Simulation summary

| formula | symmetry | case | method | result | observed |
|---|---|---|---|---|---|
| NbMoCN | P3m1, #156 | - | GGA-PBE | density of states within about 0.2 eV of the Fermi level 0.311 states/eV per atom; mean Fermi velocity 3.324 10⁵ m/s; Drude plasma energy (mean over directions) 3.393 eV; Drude plasma energy (in the basal plane) 3.533 eV; Drude plasma energy (along c) 3.094 eV; resistivity times mean free path, ρλ (mean over directions) 21.09 10⁻¹⁶ Ω m² | - |
| NaNbO$_3$ | Pm, #6 | - | HSE | theoretical smallest direct gap 4.357 eV | NaNbO3 (Pbcm): smallest direct gap = 4.45 eV (295 K, spectroscopic ellipsometry) |
| WNbTe4 | - | sheet, +2% biaxial strain in its plane | GGA-PBEsol | density of states within about 0.2 eV of the Fermi level 0.682 states/eV per atom; energy relative to the unstrained cell 7.937 meV/atom; mean in-plane stress, positive in tension 1.679 N/m | - |
| Ti$_3$NbB$_4$ | Pm, #6 | -3.6% (010) biaxial strain | GGA-PBEsol | density of states within about 0.2 eV of the Fermi level 0.459 states/eV per atom | - |
| CsLiH4SO5 | Cm | +3% biaxial strain in the (001) plane | r²SCAN+rVV10 | mean electron mass 0.98 electron masses | - |
| Ni2Cu5 | R-3m | - | GGA-PBEsol | density of states within about 0.2 eV of the Fermi level 0.530 states/eV per atom | - |
| NiCoB$_2$ | P2$_1$/m, #11 | -1.5% strain applied along the [100] axis | GGA-PBEsol | longest distance from Co to its first shell of neighbours 2.140 Å; mean transverse strain 0.503 % | - |
| CuAu-ordered Ga$_2$AsP | - | +3% (001) biaxial strain | SevenNet-l3i5 (machine-learned potential) | energy relative to the unstrained cell 12.17 meV/atom; mean in-plane stress, positive in tension 2.919 GPa | - |
| LiNbO3 | C2/c | - | WC | theoretical band gap 3.53 eV | LiNbO3 (R3c): optical gap = 3.78 eV |
| Na$_2$Ga$_2$Se$_3$Te | R3m, #160 | - | PBE+D3(BJ) | volume 26.6 Å³ per atom | - |
| M-type LuTaO$_4$ | - | - | HSE03 | theoretical smallest direct gap 5.514 eV | - |
| Cd$_2$ZnSeTe$_2$ | P3m1, #156 | -0.75% (0001) biaxial strain | GGA-PBE | hole mass (harmonic mean over directions) 0.154 m_e; energy relative to the unstrained cell 0.571 meV/atom; mean in-plane stress, positive in tension -0.611 GPa | - |
| NaTiV$_2$O$_6$ | Cm, #8 | - | r²SCAN | theoretical band gap 0.26 eV | - |
| L12 LuGa$_3$ | - | - | r²SCAN | theoretical band gap 0.00 eV | band gap = 0 eV (a metal, no gap) |
| CaCu5-type LaNi$_5$ | - | - | r²SCAN | net moment 0.29 μB per atom | - |
| SrAg$_2$ZrSn$_2$ | R3m, #160 | - | AM05 | theoretical band gap 0.00 eV | - |
| ScCu$_2$ | I4/mmm, #139 | +1.6% (001) biaxial strain | PBE+rVV10L | theoretical band gap 0.00 eV | - |
| SiSn | P$\bar{6}$m2, #187 | - | GFN1-xTB (tight binding) | elastic constant C44 19.29 GPa; Poisson's ratio (Hill average) 0.348; Vickers hardness (empirical estimate) 3.538 GPa; longitudinal speed of sound in a polycrystal 4.745 km/s; transverse speed of sound in a polycrystal 2.289 km/s; elastic Debye temperature 254.5 K | - |
| In4Ga2N3As3 | Cm | - | r²SCAN+D3(BJ) | theoretical band gap 0.00 eV | - |
| Mg$_4$HfTiSe$_8$ | P222$_1$, #17 | - | r²SCAN | volume 24.1 Å³ per atom | - |
| GaBNP | P$\bar{6}$m2, #187 | +1.2% (0001) biaxial strain | HSE06@PBE | theoretical smallest direct gap 0.866 eV | - |
| GaTe | - | 2D sheet | PBEsol+D3 | ionization potential 5.35 eV | - |
| Ga$_6$NP$_3$Sb$_2$ | P3m1, #156 | - | GGA-PBE | energy of formation -0.12 eV per atom | - |
| willemite-II Si$_3$N$_4$ | - | - | PBE0@PBE | theoretical band gap 6.24 eV | Si3N4 (amorphous): band gap = 5.0 eV (approximate value) |